| crystal | symmetry | case | method | result | experiment |
|---|---|---|---|---|---|
| NbP | P-6m2, No. 187 | biaxial ε∥ = +0.75%, (0001) plane | DFT-PBEsol | unit-cell edge length a 3.316 Å; lattice constant c 3.302 Å; mass density 6.543 g/cm³; mean nearest-neighbor separation 2.528 Å; shortest P–neighbor distance in the first coordination shell 2.528 Å; maximum distance from P to its first-shell neighbors 2.528 Å | unstrained NbP (tetragonal, I41md): density = 6.5 g/cm³ (298 K) |
| NiTiSi2 | P4/mmm, No. 123 | biaxial ε∥ = +3%, (001) plane | DFT-PBEsol | unit-cell edge length a 3.888 Å; lattice constant c 3.412 Å; mass density 5.238 g/cm³; mean nearest-neighbor separation 2.587 Å; shortest Ti–neighbor distance in the first coordination shell 2.587 Å; maximum distance from Ti to its first-shell neighbors 2.749 Å | - |
| VO2 | I4/m, No. 87 | - | DFT-PBE | unit-cell edge length a 10.12 Å; lattice constant c 2.846 Å; mass density 3.782 g/cm³; mean nearest-neighbor separation 1.847 Å; shortest O–neighbor distance in the first coordination shell 1.832 Å; maximum distance from O to its first-shell neighbors 2.102 Å | a = 8.476, c = 3.824 Å (VO2 (A_H)); VO2 (P21/c): density = 4.654 g/cm³ |
| TiZrPb2O6 | P4mm, No. 99 | under uniaxial strain of -1% in the [001] direction | DFT-PBE | unit-cell edge length a 5.686 Å; lattice constant c 4.389 Å; mass density 7.601 g/cm³; mean nearest-neighbor separation 2.050 Å; shortest Pb–neighbor distance in the first coordination shell 2.539 Å; maximum distance from Pb to its first-shell neighbors 2.539 Å | - |
| Ti2ZrN3 | Immm, No. 71 | - | DFT-r2SCAN | unit-cell edge length a 3.088 Å; b lattice parameter 4.383 Å; lattice constant c 9.275 Å; mass density 6.059 g/cm³; mean nearest-neighbor separation 2.136 Å; shortest N–neighbor distance in the first coordination shell 2.108 Å | - |
| ZnMgO2 | P3m1, No. 156 | P3m1 configuration, 17% heteroatomic pairs | DFT-PBEsol | unit-cell edge length a 3.230 Å; lattice constant c 15.78 Å; mass density 4.252 g/cm³; mean nearest-neighbor separation 1.973 Å | - |
| Ge4SeTe3 | C2/m | at 2 GPa | DFT-r2SCAN | unit-cell edge length a 13.64 Å; b lattice parameter 4.119 Å; lattice constant c 7.121 Å; mass density 6.342 g/cm³; mean nearest-neighbor separation 2.872 Å; shortest Se–neighbor distance in the first coordination shell 2.832 Å | - |
| HgCd7S8 | Cm, No. 8 | biaxial ε∥ = -2%, (010) plane | DFT-PBEsol | unit-cell edge length a 13.19 Å; b lattice parameter 8.465 Å; lattice constant c 7.017 Å; mass density 5.272 g/cm³; mean nearest-neighbor separation 2.511 Å; shortest Hg–neighbor distance in the first coordination shell 2.531 Å | - |
| rock-salt MgS | Fm-3m | - | DFT-PBEsol | unit-cell edge length a 5.180 Å; mass density 2.694 g/cm³; mean nearest-neighbor separation 2.590 Å; shortest S–neighbor distance in the first coordination shell 2.590 Å; maximum distance from S to its first-shell neighbors 2.590 Å | a = 5.2 Å (cubic, 298 K), density = 2.68 g/cm³ (cubic, theoretical density) |
| Ni3Au | Imm2 | - | DFT-PBEsol | unit-cell edge length a 2.667 Å; b lattice parameter 8.412 Å; lattice constant c 4.344 Å; mass density 12.71 g/cm³; mean nearest-neighbor separation 2.482 Å; shortest Au–neighbor distance in the first coordination shell 2.537 Å | - |
| V4TiSi3 | I4/mcm, No. 140 | biaxial ε∥ = +2.4%, (001) plane | DFT-r2SCAN | unit-cell edge length a 9.736 Å; lattice constant c 4.622 Å; mass density 5.093 g/cm³; mean nearest-neighbor separation 2.475 Å; shortest Si–neighbor distance in the first coordination shell 2.311 Å; maximum distance from Si to its first-shell neighbors 2.728 Å | - |
| VW3S7Se | P3m1, No. 156 | - | PBE+D3(BJ) | unit-cell edge length a 3.168 Å; lattice constant c 24.08 Å; mass density 7.186 g/cm³; mean nearest-neighbor separation 2.403 Å | - |
| HfZrSe2Te2 | - | sheet | DFT-PBE | unit-cell edge length a 3.874 Å; b lattice parameter 6.709 Å; mean nearest-neighbor separation 2.754 Å; thickness t measured between outermost atomic centres 3.362 Å | - |
| MnS | P63/mmc, No. 194 | 7.5 GPa | DFT-PBEsol | unit-cell edge length a 3.198 Å; lattice constant c 5.524 Å; mass density 5.905 g/cm³; mean nearest-neighbor separation 2.306 Å; shortest S–neighbor distance in the first coordination shell 2.306 Å; maximum distance from S to its first-shell neighbors 2.306 Å | MnS (alabandite, Fm-3m) at ambient pressure: density = 4.05 g/cm³ (given as specific gravity, natural mineral) |
| LaYH6O6 | P-6 | +2.4% biaxial strain in the (0001) plane | DFT-r2SCAN | unit-cell edge length a 6.567 Å; lattice constant c 3.617 Å; mass density 4.055 g/cm³; mean nearest-neighbor separation 1.184 Å; shortest La–neighbor distance in the first coordination shell 2.545 Å; maximum distance from La to its first-shell neighbors 2.601 Å | - |
| Zr2SeTe3 | P3m1 | +2.4% uniaxial strain along [1-100] | rVV10 | unit-cell edge length a 3.976 Å; lattice constant c 27.27 Å; mass density 5.821 g/cm³; mean nearest-neighbor separation 2.884 Å; shortest Zr–neighbor distance in the first coordination shell 2.743 Å; maximum distance from Zr to its first-shell neighbors 3.017 Å | - |
| ZnSiN2 | R-3m, No. 166 | biaxial ε∥ = -3%, (0001) plane | DFT-PBE | unit-cell edge length a 2.758 Å; lattice constant c 15.26 Å; mass density 6.018 g/cm³; mean nearest-neighbor separation 1.969 Å; shortest Si–neighbor distance in the first coordination shell 1.891 Å; maximum distance from Si to its first-shell neighbors 1.891 Å | - |
| In2GaAlO6 | Cm | -1% biaxial strain in the (001) plane | DFT-r2SCAN | unit-cell edge length a 12.02 Å; b lattice parameter 3.092 Å; lattice constant c 6.449 Å; mass density 6.085 g/cm³; mean nearest-neighbor separation 1.930 Å; shortest In–neighbor distance in the first coordination shell 1.982 Å | - |
| SnZrSSe3 | P3m1, No. 156 | biaxial ε∥ = +1%, (0001) plane | PBE+D3(BJ) | unit-cell edge length a 3.797 Å; lattice constant c 11.91 Å; mass density 5.349 g/cm³; mean nearest-neighbor separation 2.670 Å; shortest Se–neighbor distance in the first coordination shell 2.717 Å; maximum distance from Se to its first-shell neighbors 2.718 Å | - |
| Ti2Zr3Hf2N7 | C2/m, No. 12 | - | DFT-PBEsol | unit-cell edge length a 10.45 Å; b lattice parameter 3.147 Å; lattice constant c 9.436 Å; mass density 8.866 g/cm³; mean nearest-neighbor separation 2.177 Å; β angle of the conventional unit cell 95.55 degrees | - |
| Cu3AgPt | R3m, No. 160 | biaxial ε∥ = +2.4%, (11-20) plane | DFT-PBE | unit-cell edge length a 2.773 Å; lattice constant c 33.37 Å; mass density 11.30 g/cm³; mean nearest-neighbor separation 2.643 Å; shortest Pt–neighbor distance in the first coordination shell 2.690 Å; maximum distance from Pt to its first-shell neighbors 2.773 Å | - |
| SnSiC2 | P63mc | - | DFT-PBE | unit-cell edge length a 3.342 Å; lattice constant c 11.05 Å; mass density 5.311 g/cm³; mean nearest-neighbor separation 1.966 Å; shortest C–neighbor distance in the first coordination shell 1.868 Å; maximum distance from C to its first-shell neighbors 2.216 Å | - |
| Li4PCl | R-3m | -1.5% biaxial strain in the (0001) plane | DFT-PBEsol | unit-cell edge length a 4.120 Å; lattice constant c 21.20 Å; mass density 1.505 g/cm³; mean nearest-neighbor separation 2.420 Å; shortest Cl–neighbor distance in the first coordination shell 2.662 Å; maximum distance from Cl to its first-shell neighbors 2.662 Å | - |
| ScAlO3 | R3c | - | DFT-PBEsol | unit-cell edge length a 5.067 Å; lattice constant c 13.17 Å; mass density 4.081 g/cm³; mean nearest-neighbor separation 1.913 Å | ScAlO3 (perovskite, Pnma): density = 4.28 g/cm³ |
| TiZrSi4 | C2/m, No. 12 | biaxial ε∥ = -0.8%, (100) plane | DFT-PBEsol | unit-cell edge length a 14.06 Å; b lattice parameter 3.576 Å; lattice constant c 7.158 Å; mass density 4.641 g/cm³; mean nearest-neighbor separation 2.496 Å; shortest Si–neighbor distance in the first coordination shell 2.343 Å | - |
| Mo4Se3Te5 | Pm, No. 6 | - | rVV10 | unit-cell edge length a 6.262 Å; b lattice parameter 3.466 Å; lattice constant c 13.72 Å; mass density 7.025 g/cm³; mean nearest-neighbor separation 2.698 Å; β angle of the conventional unit cell 91.94 degrees | - |
| ilmenite-type SnMnO3 | - | 9 GPa | DFT-PBEsol | unit-cell edge length a 5.301 Å; lattice constant c 13.99 Å; mass density 6.487 g/cm³; mean nearest-neighbor separation 2.032 Å; shortest Mn–neighbor distance in the first coordination shell 2.060 Å; maximum distance from Mn to its first-shell neighbors 2.261 Å | SnMnO3 (R-3) at ambient pressure: a = 5.359, c = 14.505 Å (diffraction) |
| MnCuB8 | C2/m | - | DFT-PBEsol | unit-cell edge length a 7.098 Å; b lattice parameter 2.986 Å; lattice constant c 7.301 Å; mass density 4.416 g/cm³; mean nearest-neighbor separation 1.768 Å; β angle of the conventional unit cell 95.06 degrees | - |
| AlInMgO4 | R3m, No. 160 | 6 GPa | DFT-PBEsol | unit-cell edge length a 3.249 Å; lattice constant c 24.89 Å; mass density 5.038 g/cm³; mean nearest-neighbor separation 1.922 Å; shortest Mg–neighbor distance in the first coordination shell 1.937 Å; maximum distance from Mg to its first-shell neighbors 1.956 Å | - |
| ZnGeO2 | P4mm, No. 99 | 1 GPa | r2SCAN+rVV10 | unit-cell edge length a 3.708 Å; lattice constant c 4.023 Å; mass density 5.104 g/cm³; mean nearest-neighbor separation 1.997 Å; ⟨dNN⟩ (Zn site, 4-fold coordination) 1.974 Å | - |
| Ge4SOSeTe | Pm, No. 6 | - | rVV10 | unit-cell edge length a 4.870 Å; b lattice parameter 3.767 Å; lattice constant c 10.51 Å; mass density 4.713 g/cm³; mean nearest-neighbor separation 2.374 Å; β angle of the conventional unit cell 94.95 degrees | - |
| Ni13Y3B2 | P6/mmm, No. 191 | - | DFT-PBE | unit-cell edge length a 4.939 Å; lattice constant c 10.88 Å | a = 4.952 Å (298 K) |